Q: What does DFT-PBE give for BeFeNi2 in #123 (under biaxial strain of +0.75% in the (001) plane)?
A: The magnetic moment per atom is 0.80 μB/atom.

Q: What does DFT (LDA) give for L10 NiFe (under biaxial strain of +2% in the (110) plane)?
A: The magnetic moment per atom is 1.47 μB/atom.
When unstrained Fe0.5Ni0.5 (alloy, Fm-3m) is measured, the saturation moment per atom is 1.69 μB (experimental value quoted from Swartzendruber et al.).

Task: estimate the revPBE result for Ti3TaCo8 in #160.
Answer: magnetic moment per atom 0.16 μB/atom

Task: estimate the DFT-PBE result for Fe4Ni in #139.
Answer: magnetic moment per atom 2.07 μB/atom
In the lab, Fe0.8Ni0.2 (alloy) shows a saturation moment per atom of 2.22 μB.

Task: estimate the DFT-r2SCAN result for a 2D sheet of CrTaTe4.
Answer: magnetic moment per atom 0.47 μB/atom

Task: estimate the DFT-r2SCAN result for La2MnAlO6 in #123 (at p = 12 GPa) (remark: doubtful).
Answer: magnetic moment per atom 0.40 μB/atom

Task: estimate the DFT (LDA) result for Mn2Ge2Se3Te in #6.
Answer: magnetic moment per atom 1.18 μB/atom

Q: What does rVV10 give for VSnTe4 in #10 (applied [100]–[010] shear of +2.25%)?
A: The magnetic moment per atom is 0.00 μB/atom.